Simulation summary

Formula, Symmetry, System, Method, Remark, Result, experiment
AlGaS3, "C2/m, #12", -, rev-vdW-DF2, doubtful: it includes the strain energy of another functional's geometry, formation energy -0.98 eV per atom, -
Ir3Ge7-type molybdenum antimonide, -, -, r2SCAN, -, lattice constant a 9.621 Å; density 8.503 g/cm³; mean distance to the nearest neighbour 2.812 Å, "a = 9.569 Å (cubic Ir3Ge7-type, 300 K, powder X-ray diffraction)"
berlinite (AlPO4), P3121, -, PBEsol, -, formation energy -2.73 eV per atom, "formation enthalpy -1734 kJ/mol, or -2.995 eV/atom (hexagonal, 298.15 K)"
cubic double perovskite AlSr2SbO6, -, +2.25% [110] uniaxial strain, LAK, -, computed smallest direct gap 3.064 eV, -
TaTe4 (tantalum tetratelluride), "P4/mcc, #124", -, PBEsol, -, density 7.979 g/cm³; mean distance to the nearest neighbour 2.866 Å; lattice constant a 6.513 Å; lattice constant c 6.784 Å; mean distance from the Ta site to its 8 nearest neighbours 2.866 Å, "a = 6.515, c = 6.811 Å (X-ray diffraction)"
wurtzite SiGe, P63mc, -, PBEsol, -, computed smallest direct gap 0.318 eV, -
TaNb3N4, P3m1, -, PET-OMAD-S (machine-learned potential), -, elastic constant C44 161.4 GPa; Poisson's ratio (Hill average) 0.320; longitudinal speed of sound in a polycrystal 6.827 km/s; transverse speed of sound in a polycrystal 3.515 km/s; elastic Debye temperature 533.2 K, -
Sn2Cd3Pt3, "Pm, #6", +2% [001] uniaxial strain, PBEsol, -, lattice constant a 5.708 Å; lattice constant b 4.249 Å; lattice constant c 6.378 Å; density 12.47 g/cm³; mean distance to the nearest neighbour 2.708 Å; shortest distance from Sn to its first shell of neighbours 2.633 Å, -
Sn3GeO8, "I-42m, #121", -, PBE0, -, computed band gap 3.33 eV, -
CoRh6Mn, "P-6m2, #187", -2.4% [1-100] uniaxial strain, PBE, -, volume 13.5 Å³ per atom, -
low quartz (silica), -, -, LDA, -, volume 12.1 Å³ per atom, volume 12.55 Å³/atom (diffraction)
NbTiSr2O6, "Fm-3m, #225", +1.5% [110] uniaxial strain, PBE, -, density of states within about 0.2 eV of the Fermi level 0.206 states/eV per atom, -
α-calcium fluoride, -, "+1% biaxial strain in (001), no Poisson relaxation", HSE06@PBE, -, computed smallest direct gap 9.310 eV, "unstrained CaF2 (fluorite, Fm-3m): smallest direct gap 11.7 eV (single crystal, Γ15-Γ1 interband transition, above exciton peak, reflection spectra)"
NiO (nickel oxide), -, isolated sheet, PBE, -, density of states within about 0.4 eV of the Fermi level 0.832 states/eV per atom; spin polarisation near the Fermi level -37.15 %; largest spin moment on one atom 0.821 μB, -
ZnCd3S4, "Cm, #8", -2.4% [100] uniaxial strain, MACE-MPA-0 (machine-learned potential), -, volume 24.5 Å³ per atom, -
LiInO, "P4/mmm, #123", +1.5% isotropic strain within the (110) plane, PBEsol, -, lowest optical phonon at the zone centre (negative if imaginary) 86.47 cm⁻¹, -
rock salt magnesium selenide, -, -, r2SCAN, without LO-TO splitting, highest zone-center phonon frequency 183 cm⁻¹, -
MnVP, "P4/nmm, #129", -, PBEsol, -, net magnetic moment 0.34 μB per atom, -
B2NP, "R3m, #160", "+3% biaxial strain in (0001), no Poisson relaxation", SevenNet-0 (machine-learned potential), without LO-TO splitting, highest zone-center phonon frequency 895 cm⁻¹, -
ZrHfPb2O6, "P4/mmm, #123", at p = 4 GPa, MACE-MPA-0 (machine-learned potential), without LO-TO splitting, highest zone-center phonon frequency 769 cm⁻¹, -
orthorhombic platinum silicide, -, -, PBE, -, bulk modulus 174 GPa, -
Sr2RhO4 (distrontium rhodate), "I4/mmm, #139", -, PBE, -, volume 14.0 Å³ per atom, -
Co2PtNi9, P4/mmm, -, EAM (force field), -, elastic constant C44 114.3 GPa; Poisson's ratio (Hill average) 0.323; longitudinal speed of sound in a polycrystal 5.271 km/s; transverse speed of sound in a polycrystal 2.698 km/s; elastic Debye temperature 403.4 K, -
FeHfSr2O6, "Fm-3m, #225", -1.6% isotropic strain within the (001) plane, r2SCAN, doubtful, density of states within about 0.2 eV of the Fermi level 0.322 states/eV per atom; spin polarisation near the Fermi level -100 %; energy relative to the unstrained cell 5.370 meV/atom, -